Crystal, Symmetry, System, Theory, Remark, Computed band gap [eV], experiment
Li1 O6 Rb1 Ta2, Cmmm, lattice parameters set to KLiTa2O6 values, DFT (PBE), -, 2.08, -
Al1 As3 Ga1 In1, Pmm2, uniaxial strain ∥ [001]: +1.5%, PBE0, -, 1.93, -
LiCl, P63mc, -, DFT (PBEsol), -, 5.85, LiCl (Fm-3m): band gap 9.4 eV
Ba2HfPbO6, P4/mmm, "+1.5% biaxial strain in the (001) plane, other dimensions held", HSE06@PBE, "doubtful: the step to a band edge, which was taken from another method's bands, may not hold here", 1.67, -